Simulation summary

At the HSE level, scandium indium nitride (ScIn$_5$N$_6$) [P$\bar{4}$m2] shows a computed smallest direct gap of 1.101 eV. At the r2SCAN+rVV10 level, ZnMg$_3$Si$_2$O$_8$ [P$\bar{3}$m1] shows an energy of formation of -2.83 eV per atom. At the r²SCAN level, tin germanide (SnGe$_5$) [Imm2] ((010) in-plane biaxial strain of +4.5%) shows a density of states within about 0.2 eV of the Fermi level of 0.050 states/eV per atom, an energy relative to the unstrained cell of 42.16 meV/atom and a mean in-plane stress, positive in tension of 5.522 GPa. At the r²SCAN level, ruthenium boride (RuB) [I4$_1$md] shows a lattice constant a of 2.835 Å, a lattice constant c of 10.07 Å, a density of 9.177 g/cm³ and a mean distance to the nearest neighbour of 2.168 Å. According to GLLB-SC, zinc-blende BeS [F-43m] (-1% uniaxial strain along [001]) has a computed band gap of 4.84 eV. When unstrained BeS (F-43m) is measured, the band gap is 5.5 eV. At the GGA-PBEsol level, calcium lead selenide (Ca$_2$PbSe$_3$) [P$\bar{3}$m1] (remark: without LO-TO splitting) shows a top optical phonon of 245 cm⁻¹. At the DFT-LDA level, β-As2Te3 [R-3m] (-1.6% biaxial strain in the (0001) plane) shows a volume of 26.2 Å³ per atom. Experiment gives unstrained As2Te3 (C2/m) a volume of 28.25 Å³/atom (diffraction). According to MS0, In2PbF4 [I4/mmm] has a computed smallest direct gap of 2.292 eV. At the r²SCAN level, Y$_2$CaGeO$_6$ [R$\bar{3}$] shows a hole mass (harmonic mean over directions) of 1.642 m_e. According to SevenNet-l3i5 (machine-learned potential), ordered In$_{0.4}$Ga$_{0.6}$Sb [I$\bar{4}$m2] has an energy of formation of -0.12 eV per atom. According to HSE, Y4Ir2AgAuC2 [I4/mmm] has a bulk modulus of 126 GPa. At the PET-MAD-S 1.6 (machine-learned potential) level, the Pd-Cu-Al compound Pd$_2$CuAl$_4$ [P4/mmm] shows a volume of 15.1 Å³ per atom. At the GGA-PBEsol level, Ga3Al3P4As2 [Pmm2] shows a longitudinal speed of sound in a polycrystal of 6.205 km/s, a transverse speed of sound in a polycrystal of 3.540 km/s and an elastic Debye temperature of 424.1 K. At the GGA-PBEsol level, ilmenite CdSnO3 [R-3] (-1.5% uniaxial strain along [11-20]) shows a computed band gap of 1.11 eV. When unstrained CdSnO3 (ilmenite, R-3) is measured, the band gap is 3.07 eV. According to r²SCAN, scandium aluminum gallium nitride (Sc$_2$AlGaN$_4$) [C2/m] (+2.4% equibiaxial strain in (001), other strain components zero) has a computed smallest direct gap of 1.956 eV. At the r²SCAN level, the Zr-Ru-Au-Zn compound ZrRuAuZn [I$\bar{4}$m2] shows a density of 11.58 g/cm³, a mean distance to the nearest neighbour of 2.809 Å, a lattice constant a of 4.150 Å, a lattice constant c of 7.571 Å and a mean distance from the Ru site to its 12 nearest neighbours of 2.851 Å. According to vdW-DF3-opt2, aluminum lead telluride (AlPbTe$_3$) [P$\bar{3}$1m] has an energy of formation of -0.13 eV per atom. According to GGA-PBEsol, the Ti-Ga compound Ti$_5$Ga [Cmmm] has a volume of 16.0 Å³ per atom. At the r²SCAN level, Al2NP [Pmc21] (-2% biaxial strain in the (010) plane) (remark: without LO-TO splitting) shows a top optical phonon of 698 cm⁻¹. At the r²SCAN level, ZnCd$_5$Te$_4$Se$_2$ [Cm] shows an energy of formation of -0.62 eV per atom. At the GGA-PBEsol level, the Sr-Ti-Ir compound SrTi$_2$Ir$_3$ [P4/mmm] shows a volume of 16.9 Å³ per atom. At the PET-MAD-S 1.6 (machine-learned potential) level, strontium aluminum gallium germanide (SrAl$_2$GaGe) [Imm2] shows a bulk modulus of 53 GPa. According to r²SCAN, In$_4$N$_3$As [Pm] has a volume of 18.3 Å³ per atom. At the GGA-PBEsol level, Fe$_2$Mn$_4$GeSi [P$\bar{4}$m2] (remark: doubtful) shows a transverse speed of sound in a polycrystal of 4.016 km/s and an elastic Debye temperature of 600.4 K.